Calculated properties

Calculations on AlLaSrSiO6 (space group F-43m) with r2SCAN yield a formation energy of -3.4 eV per atom.
With r2SCAN+rVV10, we obtain for the (100) surface of PaOI3 (space group C2/m) a surface energy of 0.1 J/m².
With r2SCAN, we obtain for Fe3Pt4Al (space group P4/mmm) a shear modulus of 88 GPa and a Young's modulus of 233 GPa.
With r2SCAN, we obtain for Y17MnGa5HfO36 (space group Cm) a bulk modulus of 153 GPa.
Calculations on the (001) surface of Ta2WC3 (space group Immm) with r2SCAN yield a surface energy of 1.4 J/m².
Calculations on rock-salt manganese(II) telluride (space group Fm-3m) with r2SCAN+rVV10 yield a volume of 24 Å³ per atom. As measured, MnTe (Fm-3m) has a volume of 26.73 Å³/atom (diffraction).
Calculations on ordered Ba0.2Ca0.8O (space group I4/m) with r2SCAN yield a formation energy of -3.0 eV per atom.
With r2SCAN+rVV10, we obtain for the (001) surface of Ba2HfO4 (space group I4/mmm) an ionization potential of 3.9 eV.
With HSE06, we obtain for GeSi4H2Br (space group C2/m) a theoretical least direct gap of 2.14 eV and a theoretical band gap with spin-orbit coupling of 1.95 eV.
With r2SCAN, we obtain for Ti2PSe2 (space group P63/mmc) a formation energy of -1.3 eV per atom.
With r2SCAN, we obtain for HgAgPd4Y (space group Cmmm) a density of 11.22 g/cm³, an energy above competing phases of 28 meV/atom, a cohesive energy of 3.95 eV/atom and a states at Fermi level of 0.24 per eV per atom.
Calculations on Hf6Al3Ge7Te2 (space group I-4m2) with r2SCAN+rVV10 yield a formation energy of -0.6 eV per atom.